DFT results

formula & space group & method & bulk elastic modulus [GPa] & lab value \\
\hline
V9Mn8Fe2 & I4/mmm & r2SCAN & 98 & - \\
LiRuAl$_2$ & Fm$\bar{3}$m, no. 225 & PBEsol & 131 & - \\
ZnSnP$_2$ & Cm, no. 8 & r2SCAN & 74 & ZnSnP2 (chalcopyrite, I-42d): bulk modulus 69.4 GPa (298 K) \\
NiSbO$_4$ & I4$_1$md, no. 109 & r2SCAN & 196 & - \\
BeO & R3m & r2SCAN & 225 & BeO (P63mc): bulk modulus 212 GPa \\
Ti$_2$OsAl & Fm$\bar{3}$m, no. 225 & r2SCAN & 189 & - \\
FeGa$_2$ & P4/mmm, no. 123 & r2SCAN & 98 & - \\
KGeTaO$_5$ & P$\bar{1}$, no. 2 & r2SCAN & 78 & - \\